[HSE06] CuGa3As2Se2 [P-4m2]: theoretical band gap = 0.97 eV
[GW (G0W0 from r²SCAN)] SrCaSn [Pnma], start: r²SCAN: theoretical band gap = 0.84 eV
[r²SCAN] ScTi3N [Pm-3m], no spin: theoretical band gap = 0.00 eV
[HSE06+D3] LaWN3 [R3c]: theoretical band gap = 1.92 eV; vs lab value: band gap 1.2 eV (powder)
[HSE06] PbZn11Ti24O60 [Imm2]: theoretical band gap = 3.77 eV
[r²SCAN] Ag8In3 [C2/m]: theoretical band gap = 0.00 eV
[G0W0 with spin-orbit coupling] Y4Ti3SnO14 [R-3m]: theoretical band gap = 5.10 eV
[evGW0] AlGeTe3 [P-31m]: theoretical band gap = 1.59 eV
[HSE06] Ti8O13 [R-3]: theoretical band gap = 0.54 eV
[r²SCAN+rVV10] In3AlO6 [R-3]: theoretical band gap = 2.38 eV
[HSE06] Li5AlSi2O8 [Pc]: theoretical band gap = 6.96 eV
[r²SCAN+U] Sr15Ni16TaO48 [P1]: theoretical band gap = 0.94 eV
[HSE06] AgAl3As2Te2 [P-4m2]: theoretical band gap = 1.53 eV
[HSE06+D3] TlBrF [P4/mbm]: theoretical band gap = 2.52 eV
[r²SCANh] Sn24Ge7O37(SeO3) [P1]: theoretical band gap = 2.60 eV
[HSE06] NaPO3 [P-1]: theoretical band gap = 7.20 eV
[HSE06+D3] BaSn2Br6 [P-31m]: theoretical band gap = 3.32 eV
[DD-r²SCANH with spin-orbit coupling] Zn3SeS2 [Cc]: theoretical band gap = 3.49 eV
[r²SCANh] Cs2HgTe [Fm-3m]: theoretical band gap = 2.57 eV
[HSE06] olivine-type Mg2SnSe4: theoretical band gap = 2.37 eV
[DD-r²SCANH with spin-orbit coupling] CsCuS4 [P212121]: theoretical band gap = 3.34 eV
[HSE06] Be15WS16 [I-43m]: theoretical band gap = 1.16 eV
[r²SCAN] Cu3Be [P4/mmm]: theoretical band gap = 0.00 eV
[r²SCAN] V64Al31GeC32 [P-6m2]: theoretical band gap = 0.00 eV